Computed values

AlTlP2 (I-42d, no. 122) by HSE06 → mean atomic volume 23 A^3/atom
LuSc3S4F4 (I4mm), +2.25% biaxial strain in the (110) plane by HSE06 → calculated E_gap 1.6 eV
Y4Au3Zn (P4/mmm, no. 123) by GGA-PBEsol → mean atomic volume 22 A^3/atom
NaIrSe2 (R3m) by GGA-PBEsol → enthalpy of formation -0.6 eV/atom
YAuS2 (C2/m, no. 12), constrained to the YAuSe2 lattice by r²SCAN → calculated lowest direct bandgap 2.851 eV
BaCaGa4O8 (Imm2), at 5 GPa by PET-OMAD-S (machine-learned potential) → mean atomic volume 13 A^3/atom; vs measured: BaCaGa4O8 (Imm2) at ambient pressure: volume = 14.01 Å³/atom (293 K, diffraction)
Ti2Bi (I4/mmm, no. 139) by LDA → wavenumber of the lowest-lying optical phonon at the Brillouin zone centre (negative if imaginary) 66.71 cm^-1
ordered Ge0.25Sn0.75O2 (Pmmm, no. 47) by r2SCAN+D3(BJ) → mean atomic volume 11 A^3/atom
ordered Cd0.5Hg0.5Se0.25S0.5Te0.25 (Pm, no. 6) by GGA-PBEsol → mean atomic volume 28 A^3/atom
CsRbS (R-3m, no. 166) by GGA-PBEsol → enthalpy of formation -1.0 eV/atom
Ba2SrMn2O8 (R-3m, no. 166), (0001) in-plane biaxial strain of +1.5% by r²SCAN → mean atomic volume 15 A^3/atom
IrCuAl2 (P63mc, no. 186) by TM → enthalpy of formation -0.5 eV/atom
YFe2Ga2C (P4/mmm, no. 123), (001) in-plane biaxial strain of +3% by r²SCAN → lattice parameter a 3.943 angstrom, c-axis length 5.396 angstrom, density 6.968 g/cm^3, mean nearest-neighbor separation 2.254 angstrom, distance from carbon to the closest atom in its first coordination shell 1.972 angstrom, first-shell C bond distance (max.) 1.972 angstrom
Hf2NiIr (Fm-3m, no. 225) by HSE06 → electronic density of states near the Fermi level (within about 0.2 eV) 0.567 states/eV per atom
ZnCd2O3 (Cc, no. 9) by MACE-MPA-0+D3(BJ) (machine-learned potential) → mean atomic volume 15 A^3/atom
CaSc2Ni3 (P4/mmm, no. 123) by TM → electronic density of states near the Fermi level (within about 0.2 eV) 0.691 states/eV per atom
LuAgSSe (R-3m) by GGA-PBEsol → average electron effective mass 0.22 m_e
GeSe2 (I4/mcm, no. 140) by r²SCAN (remark: doubtful: differences from other cells or methods may come from unequal k-meshes, smearings or other settings; without LO-TO splitting) → highest Γ-point phonon frequency 264 cm^-1
ordered Sn0.2Si0.8C (R3m, no. 160) by TASK → calculated E_gap 1.0 eV
Rb2LiAsF6 (Fm-3m) by DD-r2SCANH → calculated E_gap 8.3 eV
VSe2 (R3m, no. 160), external pressure of 1 GPa by r2SCAN+D3(BJ) → largest atomic spin magnetic moment 1.089 Bohr magnetons
PdNiGe (P4/nmm, no. 129), uniaxial strain ε = +1.5% along [110] by GGA-PBEsol → electronic density of states near the Fermi level (within about 0.2 eV) 0.170 states/eV per atom, strain energy per atom 1.931 meV atom⁻¹, uniaxial stress (tension positive) 3.040 GPa
In4N3P (P3m1, no. 156) by PET-OMat-S (machine-learned potential) → wavenumber of the lowest-lying optical phonon at the Brillouin zone centre (negative if imaginary) 46.69 cm^-1
ordered MgSn0.5Si0.5O3 (R3, no. 146) by r²SCAN (remark: doubtful) → direction-averaged hole mass m_h (harmonic mean) 2.115 m_e
gray As (R-3m), -3% uniaxial strain along [11-20], other dimensions held by HSE06+D3(BJ) → electronic density of states near the Fermi level (within about 0.2 eV) 0.056 states/eV per atom, strain energy per atom 10.27 meV atom⁻¹, uniaxial stress (tension positive) -5.442 GPa
BeZnGe2As4 (I-4, no. 82) by GGA-PBEsol (remark: doubtful) → static k value 16
NiTa7 (P4/mmm, no. 123) by PET-OMat-S (machine-learned potential) (remark: without LO-TO splitting) → highest Γ-point phonon frequency 174 cm^-1
rock-salt ZnO, uniaxial strain ε = -0.75% along [001] by LDA → mean atomic volume 9 A^3/atom; vs measured: unstrained ZnO (P63mc): volume = 11.90 Å³/atom (293 K, diffraction)
Mo2Pd5Ir (Amm2, no. 38) by GGA-PBEsol → aggregate compressional wave velocity V_P 5.429 km/s, polycrystalline transverse sound velocity 2.721 km/s, elastic Debye temperature θ_D 372.6 K
ordered Cs0.5Na0.5MgAs0.5P0.5 (Imm2, no. 44) by SCAN+rVV10 → direction-averaged hole mass m_h (harmonic mean) 0.676 m_e, energy relative to the composition-weighted average of CsNaMg2P2 and CsNaMg2As2 in their P4mm forms 1.172 meV atom⁻¹
BaMg2As2 (Fddd, no. 70), constrained to the BaMg2P2 lattice by HSE06 → calculated E_gap 1.4 eV
CaPtP (P63/mmc, no. 194) by MS-B86bl → enthalpy of formation -1.1 eV/atom